Formula; Symmetry; Case; Method; Remark; Result; measured
Hf₂TiSiO₈; I4̄m2; -; DFT (PBEsol); -; "lattice parameter along the a axis 6.648 angstrom; c-axis length 6.144 angstrom; ρ_calc 6.861 g/cm^3; mean nearest-neighbor separation 1.776 angstrom; maximum first-shell bond length around hafnium 2.330 angstrom"; -
Na₂Re₂AsP; P4mm; +3% biaxial strain in the (001) plane; DFT (PBE); -; relative change in the (001) interplanar spacing -2.390 %; -
ScCl₃; R3̄; +4.5% biaxial strain in the (0001) plane, other dimensions held; HSE06+D3(BJ); -; computed band gap Eg 5.18 eV; -
KCoO₄; I4₁/a; -; DFT (PBE); -; ΔEf -0.71 eV/atom; -
CoAgCuAl; I4̄m2; +1% biaxial strain in the (001) plane; DFT (PBEsol); -; "electronic DOS in a window of about ±0.4 eV centered on the Fermi energy 0.878 states/eV per atom; largest local magnetic moment (spin contribution) 0.979 μB; strain energy per atom 0.789 meV/atom; ⟨σ∥⟩ (tension positive) 1.015 GPa"; -
MoSi2-type Ti₂Pd; I4/mmm; -; r2SCAN+rVV10; -; cell volume per atom 15.8 Å³/atom; volume 16.00 Å³/atom (diffraction)
AgCuGa2Se4; I-4; +1% biaxial strain in the (001) plane; SevenNet-l3i5 (machine-learned potential); -; cell volume per atom 24.4 Å³/atom; -
Sn2SSe; P21/c; -; revPBE+SOC; doubtful: it includes the strain energy of another functional's geometry; ΔEf -0.34 eV/atom; -
ZrTaNbN₃; Amm2; -0.75% uniaxial strain along [100]; DFT (PBEsol); -; "maximum first-shell bond length around zirconium 2.284 angstrom; average transverse strain 0.173 %"; -
TaW₂Mo₂C₅; P3m1; P3m1 order with 17% unlike pairs; PET-OMat-S (machine-learned potential); -; ΔEf -0.22 eV/atom; -
B20 CoGe; P213; at 10 GPa; DFT (PBE); -; "lattice parameter along the a axis 4.547 angstrom; ρ_calc 9.293 g/cm^3; mean nearest-neighbor separation 2.359 angstrom; shortest Ge–X distance (X in the first shell) 2.359 angstrom; maximum first-shell bond length around germanium 2.819 angstrom; relative volume change -5.299 %"; "CoGe (B20 (FeSi type), P213) at ambient pressure: a = 4.631 Å (X-ray powder diffraction); CoGe (Ni3Sn4 type, C2/m) at ambient pressure: density 8.24 g/cm³ (pycnometric)"
PdNb₂S₃Se₃; -; freestanding sheet, +2.4% biaxial strain in its plane; r2SCAN meta-GGA; -; "electronic DOS in a window of about ±0.2 eV centered on the Fermi energy 0.154 states/eV per atom; strain energy per atom 12.87 meV/atom; mean normal membrane stress (tension positive) 2.451 N/m"; -
TaTiSi; P3₂12; -; DFT (PBEsol); -; electronic DOS in a window of about ±0.2 eV centered on the Fermi energy 0.847 states/eV per atom; -
mixed-valence perovskite CsAuI₃; -; +2.4% biaxial strain in the (100) plane, other dimensions held; DFT (PBE); -; computed direct band gap 0.921 eV; unstrained CsAuI3 (I4/mmm): band gap 1.31 eV
ordered CdSe₀.₂Te₀.₈; R3m; -; DFT (PBEsol); -; computed band gap Eg 0.34 eV; CdSe0.2Te0.8 (alloy, F-43m): band gap 1.43 eV (photoluminescence)
lonsdaleite (C); -; +1% biaxial strain in the (0001) plane; rSCAN; -; "direction-averaged hole mass mh (harmonic mean) 0.426 m0; strain energy per atom 3.471 meV/atom; ⟨σ∥⟩ (tension positive) 12.99 GPa"; unstrained C (diamond, Fd-3m): hole mass 0.75 m_e (Hall effective mass)
GaTe; -; freestanding sheet, +1.2% biaxial strain in its plane; MACE-MPA-0 (machine-learned potential); -; lowest optical phonon frequency at Γ (imaginary shown as negative) 44.35 1/cm; -
M'-type LuTaO₄; -; +3% biaxial strain in the (001) plane; DFT (PBEsol); -; "maximum first-shell bond length around lutetium 2.763 angstrom; relative change in the (001) interplanar spacing -1.661 %"; -
Al2SeS; -; sheet; DFT (PBE); -; lowest optical phonon frequency at Γ (imaginary shown as negative) 36.60 1/cm; -
cubic SrZrO₃; Pm3̄m; +3% biaxial strain in the (111) plane, other dimensions held; DFT (PBE); -; effective mass of electrons 0.53 m0; -
half-Heusler HfNiSi; -; -; DFT (PBEsol); -; effective mass of electrons 0.62 m0; -
TaTiS₂Se₂; P3m1; -; PBE+D3(BJ); -; ΔEf -1.07 eV/atom; -
La₂Y₂Lu₂O₉; P3m1; -1.2% uniaxial strain along [0001]; r2SCAN meta-GGA; -; average transverse strain 0.312 %; -
rock-salt NaF; -; -; HSE06 hybrid DFT; -; computed direct band gap 8.911 eV; band gap 11.5 eV